Simulation summary

orthorhombic CdSb₂ in Pna2₁ was studied in PBEsol (remark: without LO-TO splitting), where its top optical phonon equals 183 cm-1.

Within PBEsol, CoNi3Ag2 in P2/m (remark: without LO-TO splitting) is found to have a top optical phonon of 280 cm-1.

Within LDA, rhombohedral La₂AsTe in R-3m (+1% biaxial strain in the (11-20) plane) (remark: without LO-TO splitting) is found to have a top optical phonon of 181 cm-1.

Within PET-OMAD-S (machine-learned potential), tetragonal NbRh₂Zn in I4/mmm (remark: without LO-TO splitting) is found to have a top optical phonon of 214 cm-1.

Within r2SCAN, trigonal Cs₂ZrCl₆ in P-3m1 (+1.5% uniaxial strain along [1-100]) (remark: without LO-TO splitting) is found to have a top optical phonon of 319 cm-1.

Within PBEsol, tetragonal Cs₂MoBr₅ in P4/mmm (remark: not the ground state; without LO-TO splitting) is found to have a top optical phonon of 221 cm-1.

BaPbSnO4 in Cmcm was studied in HSE06 (remark: without LO-TO splitting), where its top optical phonon equals 752 cm-1.

Within rigid-ion Morse (force field), orthorhombic BaCaSnO₄ in Cmcm (remark: without LO-TO splitting) is found to have a top optical phonon of 867 cm-1.

YPt in P63/mmc was studied in PBEsol (remark: without LO-TO splitting), where its top optical phonon equals 185 cm-1.

Within SevenNet-0 (machine-learned potential), CaAs2 in C2/m (remark: without LO-TO splitting) is found to have a top optical phonon of 198 cm-1.

Within r2SCAN, triclinic GaPSSe₃ in P1 (remark: without LO-TO splitting) is found to have a top optical phonon of 507 cm-1.

Within r2SCAN+rVV10, SiSeH2 in Cm (on the lattice of SiSH2) (remark: without LO-TO splitting) is found to have a top optical phonon of 4363 cm-1.

Within MACE-MPA-0 (machine-learned potential), Sr2LaTaO6 in R-3 (remark: without LO-TO splitting) is found to have a top optical phonon of 729 cm-1.

Within PET-OMat-S (machine-learned potential), tetragonal Ge₆MoWCo₄ in I4/mmm (remark: without LO-TO splitting) is found to have a top optical phonon of 219 cm-1.

Within HISS, tetragonal VGa₃ in I4/mmm (remark: without LO-TO splitting) is found to have a top optical phonon of 269 cm-1.

In4NPAs2 in R3m (+2% uniaxial strain along [1-100], other dimensions held) was studied in SevenNet-0 (machine-learned potential) (remark: without LO-TO splitting), where its top optical phonon equals 461 cm-1.

cubic BaSrYAsO₆ in F-43m was studied in r2SCAN (remark: without LO-TO splitting), where its top optical phonon equals 775 cm-1.

CoSi2 in I4/mcm (at 3 GPa) was studied in PET-OMAD-S (machine-learned potential) (remark: without LO-TO splitting), where its top optical phonon equals 436 cm-1.

monoclinic CdZrGeO₅ in C2/c was studied in HSE06 (remark: without LO-TO splitting), where its top optical phonon equals 865 cm-1.

monoclinic RhBr₃ in C2/m was studied in HSE06+D3 (remark: without LO-TO splitting), where its top optical phonon equals 271 cm-1.

Within r2SCAN, orthorhombic BaCu₄As₂ in Cmmm (+2.4% biaxial strain in the (100) plane, other dimensions held) (remark: without LO-TO splitting) is found to have a top optical phonon of 246 cm-1.

Within vdW-DF, rhombohedral ordered Ga₀.₅Al₀.₅Bi in R3m (remark: without LO-TO splitting) is found to have a top optical phonon of 262 cm-1.

Within PBEsol, cubic Ir₃Co in Pm-3m (remark: without LO-TO splitting) is found to have a top optical phonon of 206 cm-1.

Within optPBE-vdW, tetragonal ordered InP₀.₂Sb₀.₈ in I-4 (remark: without LO-TO splitting) is found to have a top optical phonon of 273 cm-1.

Within PBEsol, tetragonal AgTlSiSe₄ in I-4 (remark: without LO-TO splitting) is found to have a top optical phonon of 401 cm-1.

rhombohedral InB₃Sb₄ in R3m (at 10 GPa) was studied in PET-OMAD-S (machine-learned potential) (remark: without LO-TO splitting), where its top optical phonon equals 663 cm-1.

Within r2SCAN, Ga2AlSb2As in Imm2 (remark: without LO-TO splitting) is found to have a top optical phonon of 329 cm-1.

Within PBEsol, α-Ga2O3 in R-3c (+2% biaxial strain in the (10-10) plane) (remark: without LO-TO splitting) is found to have a top optical phonon of 650 cm-1. In the lab, Ga2O3 (corundum, R-3c) shows a highest zone-centre phonon of 686.7 cm⁻¹ (film, Raman scattering).

Within PBEsol, triclinic In₂AlGaSe₄ in P1 (remark: without LO-TO splitting) is found to have a top optical phonon of 371 cm-1.

monoclinic Zr₆Al₂GaC₃ in C2/m (-2% biaxial strain in the (001) plane) was studied in PET-OMAD-S (machine-learned potential) (remark: without LO-TO splitting), where its top optical phonon equals 623 cm-1.

Within r2SCAN, monoclinic Ca₂Cu₄Te₃Se in Cm (at 6 GPa) (remark: without LO-TO splitting) is found to have a top optical phonon of 237 cm-1.

cubic GeF₄ in I-43m (at 6 GPa) was studied in HSE06+D3 (remark: without LO-TO splitting), where its top optical phonon equals 771 cm-1.